Simulation summary

Ge<sub>2</sub>BiSbTe<sub>5</sub> [R3m, No. 160] by DFT-LDA → ΔE<sub>f</sub> -0.13 eV atom⁻¹
CrRuCl<sub>6</sub> [R3, No. 146] by rev-vdW-DF2 → net spin moment 0.25 μB/atom
wurtzite cadmium selenide by PBE+D4 (remark: without LO-TO splitting) → highest Γ-point phonon frequency 185 cm⁻¹
C [Fd-3m] by PET-OMat-S+D3(BJ) (machine-learned potential) (remark: without LO-TO splitting) → highest Γ-point phonon frequency 1260 cm⁻¹ [experiment: highest zone-centre phonon = 1332 cm⁻¹ (diamond, single crystal, Raman)]
bismuth bromide, two-dimensional structure by DFT (PBE) → E<sub>vac</sub> − E<sub>CBM</sub> 4.31 eV
ZrCo<sub>2</sub> [Fd-3m, No. 227] by DFT (PBEsol) → incompressibility 208 GPa [experiment: bulk modulus = 153 GPa]
PdRuSi [P-62m, No. 189] by DFT (PBEsol) → N(E) within ~0.2 eV of E<sub>F</sub> 0.931 states/eV per atom, spin polarisation near the Fermi level -6.95 %, largest single-site spin moment (m<sub>max</sub>) 0.177 μ_B
bulk Janus 3R-MoSSe by r2SCAN+D3(BJ) (remark: without LO-TO splitting) → highest Γ-point phonon frequency 444 cm⁻¹ [experiment: MoSSe (Janus 2H-type monolayer, P3m1): highest zone-centre phonon = 441 cm⁻¹ (monolayer, 298 K, Raman)]
ZrTa<sub>3</sub>Si<sub>2</sub> [Pmc2<sub>1</sub>, No. 26] by optB88-vdW → N(E) within ~0.4 eV of E<sub>F</sub> 0.601 states/eV per atom
cuprous chromite [C2/m, No. 12], lattice parameters set to PdCrO<sub>2</sub> values by DFT (PBEsol) → largest single-site spin moment (m<sub>max</sub>) 2.697 μ_B [experiment: CuCrO2 (R-3m): ordered moment = 2.8 μB (for Cr, give or take 0.2, the largest moment of an elliptical helix, at 5 K, by neutron diffraction, on a single crystal)]
chalcopyrite CuInSe2 [I-42d] by DFT (PBEsol) → unit-cell edge length a 5.755 Å, c 11.58 Å, density ρ 5.823 g/cc, average nearest-neighbor distance ⟨d<sub>NN</sub>⟩ 2.446 Å [experiment: a = 5.782 Å (chalcopyrite), density = 5.65 g/cm³ (298 K)]
PdCo<sub>7</sub> [Fmmm, No. 69] by DFT (PBEsol) → density ρ 9.716 g/cc, average nearest-neighbor distance ⟨d<sub>NN</sub>⟩ 2.428 Å, unit-cell edge length a 5.008 Å, lattice constant b 7.064 Å, c 10.03 Å, Pd-site bond length averaged over the 12 nearest neighbours 2.531 Å